At the r²SCAN level, Ga3Al5As7Sb (Cm) shows a calculated widest gap near the Fermi level of 1.278 eV and a calculated gap between filled and empty levels of 1.278 eV.

According to PBEsol, neutral V(Si) (4-fold site) in Y3Pd2Si3 (P21/m, no. 11) (32-atom supercell, elemental reference states) has a defect formation energy of 2.47 eV.

According to r²SCAN, the (100) surface of Pb5Se2Te3 (I4/mmm) (4.5 Å film) has a surface energy of 0.20 J/m2.

According to r²SCAN, neutral Pd(Al) (4-fold site) in La2Pd4InAl3 (C222, no. 21) (30-atom supercell, elemental reference states) has a defect formation energy of 0.21 eV.

At the N12 level, the (010) surface of BaCu2P4 (Fddd) (12.6 Å film) shows a work function of 3.32 eV.

According to MACE-MPA-0 (machine-learned potential), BaAg3In (I4mm) (remark: doubtful: it relaxed to a cell whose proportions differ from the given one's by over 8%; without LO-TO splitting) has a top optical phonon of 130 cm-1.

At the PBEsol level, a (100)-oriented ScFe4As2 surface (P42/mnm, no. 136) (d_slab = 3.5 Å) shows a surface energy of 1.93 J/m2.

According to r²SCAN, Au(Ag) (site 2 of 2) in Ag2CuPTe4 (I-4, no. 82) (site fraction 1/8) has a lattice constant a of 6.286 Å, a lattice constant c of 11.60 Å, a mean distance from the doped site to its 4 nearest neighbours of 2.775 Å and a change in volume per atom of -0.296 %.

At the LDA level, Co3Ga4 (R-3m, no. 166) shows a density of states within about 0.2 eV of the Fermi level of 0.712 states/eV per atom.

According to SCAN+rVV10, a (11-20)-oriented PdNiAuIn2 surface (P3m1, no. 156) (d_slab = 8.7 Å) (remark: doubtful: it includes the strain energy of another functional's geometry) has a surface energy of 1.21 J/m2.

According to LDA, a neutral Al interstitial in Al4Sb3P (P-43m) (32-atom cell) has a calculated widest gap near the Fermi level of 0.655 eV and a calculated gap between filled and empty levels of 0.000 eV.

At the rev-vdW-DF2 level, a (110)-oriented LiTaRuSi surface (F-43m, no. 216) (d_slab = 19.1 Å) (remark: doubtful: it includes the strain energy of another functional's geometry) shows a surface energy of 2.36 J/m2.

At the r²SCAN level, neutral V(As) (site 5 of 5) in Ga8P3As5 (Cm, no. 8) (cell size N_atoms = 32) shows a mean outward shift of the defect site's first shell of neighbours of -0.138 Å and a largest shift of a host atom of 0.506 Å.

At the PBEsol level, a (001)-oriented pyrite-type platinum dioxide surface (d_slab = 4.9 Å) shows a surface energy of 1.26 J/m2.

According to LDA, hexagonal diamond silicon (P63/mmc, no. 194) has a calculated band gap of 0.31 eV. When it is measured, the band gap is 1.2 eV (4-layer polytype, optical transmission).

According to LDA, Au(Fe) in fcc iron (Fm-3m, no. 225) (site fraction 1/27) (remark: doubtful: it includes the strain energy of another functional's geometry) has a substitution energy of 0.32 eV.

According to HSE12, Hf2S2SeTe (P1, no. 1) has a density of states within about 0.4 eV of the Fermi level of 0.087 states/eV per atom.

According to PET-MAD-S 1.6 (machine-learned potential), CdHg3S4 (P-43m, no. 215) has an energy of formation of -0.38 eV/atom.

At the r²SCAN level, a (100)-oriented rutile vanadium dioxide surface (P42/mnm, no. 136) (d_slab = 9.1 Å) shows a surface energy of 0.75 J/m2.

At the r²SCAN+D3(BJ)-ATM level, a (100)-oriented RhPdAs surface (P4/nmm, no. 129) (d_slab = 5.8 Å) shows a density of states within about 0.2 eV of the Fermi level of 0.548 states/eV per atom.

At the HSE06 level, MnSnS4 (P2/m, no. 10) shows a net moment of 0.50 μB/atom.

At the r²SCAN level, neutral H(i) in NaLi2AcP2 (P-3m1, no. 164) (cell size N_atoms = 54) (remark: doubtful: the moment doesn't fit the electron count, so bands are partly filled on this k-mesh) shows a net spin moment of the cell of 0.750 μB and a largest spin moment on one atom of 0.186 μB.

At the MS-PBEl level, FePd2Ni6 (C2/m) shows a density of states within about 0.2 eV of the Fermi level of 0.749 states/eV per atom, a spin polarisation near the Fermi level of -63.49 % and a largest spin moment on one atom of 3.162 μB.

According to PET-OMAD-S (machine-learned potential), LiMgCu12Al2 (Imm2, no. 44) has a shear modulus (Hill average) of 51.59 GPa, a Young's modulus (Hill average) of 135.6 GPa, a highest zone-centre vibration of the computed cell of 443.0 cm⁻¹, an energy of mixing from MgCu6Al and LiCu6Al in the P-6m2 structure of 0.562 meV/atom, a Poisson's ratio (Hill average) of 0.315 and a longitudinal speed of sound in a polycrystal of 5.107 km/s.

According to r²SCAN, Al(Se) (3-fold site) in Bi2Se3O10 (C2/c, no. 15) (site fraction 1/6) has a net spin moment of the cell of 1 μB and a largest spin moment on one atom of 0.258 μB.

At the r²SCAN level, Sn(As) (6-fold site) in BaAs2O6 (C2/c, no. 15) (site fraction 1/8) shows a lattice constant a of 7.399 Å, a lattice constant b of 18.07 Å, a lattice constant c of 5.132 Å, a mean distance from the doped site to its 6 nearest neighbours of 2.067 Å and a change in volume per atom of 2.381 %.

At the HSEsol level, a film with its surfaces parallel to the (010) planes of calcium magnesium oxide (approximately 9 Å thick) shows a calculated smallest direct gap of 4.308 eV.

At the r²SCAN level, a neutral Ru vacancy in Nb3MoRu2 (P4/mmm) (24-atom cell, from the pure elements) shows a defect formation energy of 1.87 eV.

According to r²SCAN, the (11-20) surface of Pb2SnSTe2 (P3m1) (8.8 Å film) has an ionization energy of 4.70 eV.

According to PET-OMat-S (machine-learned potential), Cu3AgP4Se4 (Pm) has a volume of 20.7 Å³/atom.

According to LDA, a (001)-oriented Mg2Y surface (I41/amd, no. 141) (d_slab = 13.8 Å) has a density of states within about 0.2 eV of the Fermi level of 1.207 states/eV per atom.

At the HSE06 level, Ag(Cu) (next to 3 Au, 5 In and 6 Ni) in Ni5AuCu2In4 (P3m1, no. 156) (site fraction 1/6) (remark: doubtful: it includes the strain energy of another functional's geometry) shows a substitution energy of 0.26 eV.